{"formula": "AuPt₉Fe₂", "sg": "P4/mmm", "xc": "r2SCAN meta-GGA", "volume [Å³/atom]": 15.1}
{"formula": "PbAg₂LiF₈", "sg": "P1", "xc": "r2SCAN meta-GGA", "volume [Å³/atom]": 13.4}
{"formula": "CuLaCaTe₃", "sg": "Cmcm", "xc": "r²SCAN+rVV10", "volume [Å³/atom]": 30.2}
{"formula": "α-tetraphosphorus tetrasulfide", "sg": "C2/c", "lab value": "volume 23.57 Å³/atom (diffraction)", "xc": "r²SCAN+rVV10", "volume [Å³/atom]": 23.2}
{"formula": "Ga₅Zn₂Sr", "sg": "Immm", "xc": "r2SCAN meta-GGA", "volume [Å³/atom]": 19.4}
{"formula": "Ru2TaIn", "sg": "P4/mmm", "xc": "r2SCAN meta-GGA", "volume [Å³/atom]": 15.9}
{"formula": "CrNaCl₄", "sg": "C2/c", "xc": "r²SCAN+U+rVV10", "volume [Å³/atom]": 23.6}
{"formula": "TcZr₃", "sg": "Immm", "xc": "r2SCAN meta-GGA", "volume [Å³/atom]": 20.6}
{"formula": "Mn2CuZn12", "sg": "Pmmm", "xc": "r2SCAN meta-GGA", "volume [Å³/atom]": 14.7}
{"formula": "ScLa₄", "sg": "I4/mmm", "xc": "r2SCAN meta-GGA", "volume [Å³/atom]": 35.5}
{"formula": "AgNiLa₄", "sg": "P2₁/m", "xc": "r2SCAN meta-GGA", "volume [Å³/atom]": 30.3}
{"formula": "Tl2VTe3O12", "sg": "R-3m", "xc": "r2SCAN meta-GGA", "volume [Å³/atom]": 14.2}
{"formula": "In₃Cu₇La₂", "sg": "P2/m", "xc": "r2SCAN meta-GGA", "volume [Å³/atom]": 18.3}
{"formula": "AlIn₃La₁₂", "sg": "P4/mmm", "xc": "r2SCAN meta-GGA", "volume [Å³/atom]": 32.3}
{"formula": "NiCu₂Te₃", "sg": "P2₁/m", "xc": "r²SCAN+rVV10", "volume [Å³/atom]": 21.5}
{"formula": "lanthanum cobalt oxide", "sg": "C2/c", "lab value": "volume 11.11 Å³/atom (diffraction)", "xc": "r²SCAN+U", "volume [Å³/atom]": 11.6}
{"formula": "InCuCa", "sg": "Pnma", "xc": "r2SCAN meta-GGA", "volume [Å³/atom]": 22.1}
{"formula": "Zn₄PdCa", "sg": "F4̄3m", "xc": "r2SCAN meta-GGA", "volume [Å³/atom]": 15.8}
{"formula": "Cs₃CmF₆", "sg": "P2₁/c", "xc": "r2SCAN meta-GGA", "volume [Å³/atom]": 24.9}
{"formula": "HoTl₂KCl₆", "sg": "R3̄", "xc": "r²SCAN+rVV10", "volume [Å³/atom]": 31.2}
{"formula": "PuMg₃Li₂O₆", "sg": "C2/m", "xc": "r2SCAN meta-GGA", "volume [Å³/atom]": 10.3}
{"formula": "Pd₄MgP₂", "sg": "Cmmm", "xc": "r2SCAN meta-GGA", "volume [Å³/atom]": 15.5}
{"formula": "Ag4HgCl7", "sg": "P-1", "xc": "r²SCAN+rVV10", "volume [Å³/atom]": 22.9}
{"formula": "Hf5Co2Bi2", "sg": "Cmce", "xc": "r2SCAN meta-GGA", "volume [Å³/atom]": 21.2}